Calculated properties

When stannite copper zinc germanium selenide is calculated with PET-OMat-S (machine-learned potential), the V/N is 22.5 Å^3/atom. As measured, Cu2ZnGeSe4 (I-42m) has a volume of 21.73 Å³/atom (diffraction).
We ran PBEsol on MnCo2Mg3 (space group P4/mmm) and found that its V/N is 14.2 Å^3/atom.
When In4AlP4Sb (space group Imm2) (pressure: 4 GPa) is calculated with MGGAC, the electron effective mass m* is 0.21 m₀.
We ran WC on CuPTe3 (space group P4_2/mnm) (remark: doubtful: it includes the strain energy of another functional's geometry) and found that its ΔE_f is 0.10 eV atom⁻¹.